PBEsol predicts that GaInO3 (R3c) (+1.6% biaxial strain in (0001), no Poisson relaxation) (remark: without LO-TO splitting) has a maximum zone-center phonon frequency (no LO-TO splitting) of 599 cm⁻¹.
rigid-ion Morse (force field) predicts that theta-Al2O3 (C2/m) has a cell volume per atom of 8.9 Å3/atom. When it is measured, the volume is 9.37 Å³/atom (diffraction).
PBEsol predicts that ZnMg2N2 (I4/mmm) has a density of 3.980 g cm⁻³, an avg. NN distance r_NN of 1.959 angstrom, a lattice parameter along the a axis of 3.125 angstrom, a lattice constant c of 12.14 angstrom and a mean distance between the magnesium site and the 5 closest atoms of 2.210 angstrom.
PBEsol predicts that SiSn (P3m1) ((0001) in-plane biaxial strain of -1.5%) has a cell volume per atom of 26.2 Å3/atom.
PBEsol predicts that Ga3InAl2As6 (P31m) (+1.6% biaxial strain in (0001), no Poisson relaxation) (remark: doubtful: the gap is so narrow that the bands may be inverted) has a m_e* of 0.03 m_0.
SevenNet-0 (machine-learned potential) predicts that Zr2CaBaO6 (Amm2) (remark: without LO-TO splitting) has a maximum zone-center phonon frequency (no LO-TO splitting) of 751 cm⁻¹.
r2SCAN gives cubic perovskite CaSnO3 (Pm-3m) a calculated direct band gap of 3.577 eV.
PBEsol predicts that Mn2PAs (Pmn21) ((001) in-plane biaxial strain of +1.5%) has a cell volume per atom of 12.8 Å3/atom.
HSE06@PBE predicts that Ge5Si9 (C2) (+1.6% biaxial strain in (001), no Poisson relaxation) has a calculated bandgap of 1.00 eV.
PBEsol gives AlIn2N3 (Cmc21) ((100) in-plane biaxial strain of +1.5%) a calculated bandgap of 0.47 eV.
r2SCAN gives Zr3HfSe8 (C222) a cell volume per atom of 26.9 Å3/atom.
PBE predicts that La2TiGaO6 (P4/mmm) has a net magnetization of 0.06 μ_B/atom.
HSE06 gives Ba2OsAlO6 (Fm-3m) (remark: not the ground state) a net magnetization of 0.30 μ_B/atom.
r2SCAN predicts that Si3Ge5 (Pmm2) (+1.5% biaxial strain in (100), no Poisson relaxation) has a calculated direct band gap of 0.751 eV.
PBE0 predicts that InGaCu2Se4 (I-4) ((001) in-plane biaxial strain of -1.2%) (remark: doubtful: it includes the strain energy of another functional's geometry) has a ΔE vs. the undeformed cell of 4.425 meV/atom.
PBEsol predicts that Ga2SbAs (P3m1) (P3m1 ordered phase, 12% dissimilar pairs) has a cell volume per atom of 25.6 Å3/atom.
PBE predicts that Sr2HfSnO6 (Fm-3m) (at 4.5 GPa) (remark: doubtful) has a direction-averaged hole mass m_h (harmonic mean) of 1.210 m_0.
PBEsol gives a freestanding sheet of InBiBr6 (in-plane ε_xx = ε_yy = +1.2%) a conduction band minimum below the vacuum level of 4.19 eV.
GW (G0W0 from PBE) predicts that Mo2S2SeTe (P3m1) (-3% biaxial strain in (0001), no Poisson relaxation) has a calculated direct band gap of 1.478 eV.
PBEsol gives a freestanding sheet of Pd2TeSeS2 a calculated direct band gap of 1.490 eV.
PBE predicts that TiFe (Pm-3m) (remark: without LO-TO splitting) has a maximum zone-center phonon frequency (no LO-TO splitting) of 244 cm⁻¹.
PBE gives NiCo2FeB4 (Pm) (pressure: 4 GPa) a cell volume per atom of 7.7 Å3/atom.
MS2 predicts that a freestanding sheet of YLaGeI2 (remark: doubtful) has an ionization potential of 4.61 eV.
revPBE predicts that IrCu (R-3m) has a cell volume per atom of 13.7 Å3/atom.
HSE06@PBE gives a freestanding sheet of BiSnSbSe4 (remark: doubtful) an ionization potential of 5.51 eV.
PBEsol predicts that TiHfPbCaO6 (Pm) (pressure: 6 GPa) has a calculated direct band gap of 2.634 eV.
rev-vdW-DF2 gives SiC (P-6m2) (remark: without LO-TO splitting) a maximum zone-center phonon frequency (no LO-TO splitting) of 999 cm⁻¹. Experiment gives SiC (3C (zinc blende), F-43m) a highest zone-centre phonon of 797.5 cm⁻¹ (292 K, FTIR reflectance).
MACE-MPA-0+D3(BJ) (machine-learned potential) gives InAlO3 (Cm) an E_f of -2.36 eV per atom.
PBE+D3(BJ) predicts that ReMoTe4 (P-6m2) (pressure: 3 GPa) has a volume change of -6.434 %.
MACE-MPA-0 (machine-learned potential) predicts that zincblende PbSe (remark: doubtful: the cell is unstable against strain in DFT) has an elastic constant C11 of 43.10 GPa, an elastic constant C12 of 35.31 GPa and an elastic constant C44 of 0.25 GPa.
PBE predicts that Fe (I4/mmm) (+1.6% axial strain in the [100] direction) has a lattice constant c of 3.656 angstrom, a density of 8.535 g cm⁻³, an avg. NN distance r_NN of 2.420 angstrom, a shortest Fe nearest-neighbour distance of 2.420 angstrom, a largest Fe–ligand distance in the first coordination shell of 2.513 angstrom and a mean strain normal to the load axis of -0.264 %. Experimentally, unstrained Fe (Im-3m) has a density of 7870 kg/m³ (at STP).
PET-OMat-S (machine-learned potential) gives Mo2NbN3 (P-6m2) ((10-10) in-plane biaxial strain of +0.5%) a ΔE vs. the undeformed cell of 1.205 meV/atom and a mean in-plane stress (negative in compression) of 3.489 GPa.